Computed values

We ran SG4 on LaCo2B2 (space group I4/mmm) (under 6 GPa) and found that its atomic volume is 12.3 A^3/atom. When Sn3S4Se2 (space group C2/m) (-1.5% uniaxial strain along [010]) is calculated with PET-MAD-S 1.6+D3(BJ) (machine-learned potential), the atomic volume is 23.9 A^3/atom. We ran r2SCAN+rVV10 on GaAlBi2 (space group I-42d) and found that its atomic volume is 31.7 A^3/atom. We ran MS-B86bl on Sc2GaCu3O6 (space group C2/m) and found that its atomic volume is 12.5 A^3/atom. When Li2PtH6 (space group Fm-3m) (+1.2% biaxial strain in the (001) plane) is calculated with optB88-vdW, the atomic volume is 8.5 A^3/atom. When Na2NiBr5 (space group I4mm) is calculated with DFT-PBEsol, the atomic volume is 27.4 A^3/atom. When Cu4SnPbS6 (space group Cm) is calculated with DFT (LDA), the atomic volume is 19.5 A^3/atom. When VGaF3 (space group Pm-3m) is calculated with AM05, the atomic volume is 13.7 A^3/atom. We ran PBEsol+D3(BJ) on CdMg3SeTe3 (space group Amm2) and found that its atomic volume is 30.6 A^3/atom. When KNaNb2O6 (space group Pm) (-2.25% biaxial strain parallel to (001)) is calculated with SevenNet-0 (machine-learned potential), the atomic volume is 13.3 A^3/atom. When KSnP (space group P3m1) is calculated with DFT-r2SCAN, the atomic volume is 29.8 A^3/atom. When Ca4ZnCdAs4 (space group Cm) is calculated with DFT-r2SCAN, the atomic volume is 24.7 A^3/atom. When CsRbPdS2 (space group Imm2) is calculated with DFT-HSE06, the atomic volume is 28.1 A^3/atom. When TiNbZn6 (space group P4/mmm) is calculated with TPSS, the atomic volume is 14.5 A^3/atom. When BaSrCaAs2 (space group Cmc2_1) is calculated with DFT-PBEsol, the atomic volume is 32.6 A^3/atom. When YSc5Se3S3 (space group Cm) is calculated with DFT-HSE06, the atomic volume is 19.4 A^3/atom. When NbAs (space group I4_1md) (-2.4% biaxial strain parallel to (100)) is calculated with DFT-HSE06, the atomic volume is 16.8 A^3/atom. Experimentally, unstrained NbAs (I41md) has a volume of 17.39 Å³/atom (diffraction). When SrBrI (space group P4/nmm) is calculated with SCAN+rVV10, the atomic volume is 34.4 A^3/atom. We ran HSE06+D3(BJ) on In3TeS2 (space group C2/m) and found that its atomic volume is 28.6 A^3/atom. We ran DFT-r2SCAN on LiRbKAs (space group F-43m) and found that its atomic volume is 32.5 A^3/atom. We ran r2SCAN+SOC on TaWMo2N4 (space group P-3m1) (at 12 GPa) and found that its atomic volume is 9.9 A^3/atom. We ran HISS on Li3CeBi2 (space group P-3m1) and found that its atomic volume is 24.1 A^3/atom. Experimentally, it has a volume of 23.63 Å³/atom (200 K, diffraction). When TaNbN (space group P-3m1) is calculated with rVV10, the atomic volume is 14.0 A^3/atom. We ran r2SCAN+D3(BJ) on TaPt2S3Te3 (space group Cm) and found that its atomic volume is 22.9 A^3/atom. We ran BEEF-vdW on In4GaSb5 (space group I-4) and found that its atomic volume is 36.0 A^3/atom. When Ca2ZnTe3 (space group P6_322) is calculated with DFT-r2SCAN, the atomic volume is 30.0 A^3/atom. We ran DFT-HSE06 on Sc2Sn2O7 (space group C2/m) and found that its atomic volume is 14.4 A^3/atom. When geversite (PtSb2) is calculated with SevenNet-0 (machine-learned potential), the atomic volume is 23.6 A^3/atom. Measurements on PtSb2 (Pa-3) find a volume of 22.28 Å³/atom (diffraction). We ran SevenNet-l3i5 (machine-learned potential) on Mg2Si2PSb2As (space group C2) and found that its atomic volume is 26.4 A^3/atom. When ilmenite CdSnO3 (space group R-3) (ε_[11-20] = +1.5%, uniaxial) is calculated with DFT-r2SCAN, the atomic volume is 13.1 A^3/atom. We ran HISS on Sc3Bi2 (space group R-3m) and found that its atomic volume is 27.1 A^3/atom. When ScIrFeGa (space group F-43m) is calculated with DFT-r2SCAN, the atomic volume is 14.9 A^3/atom.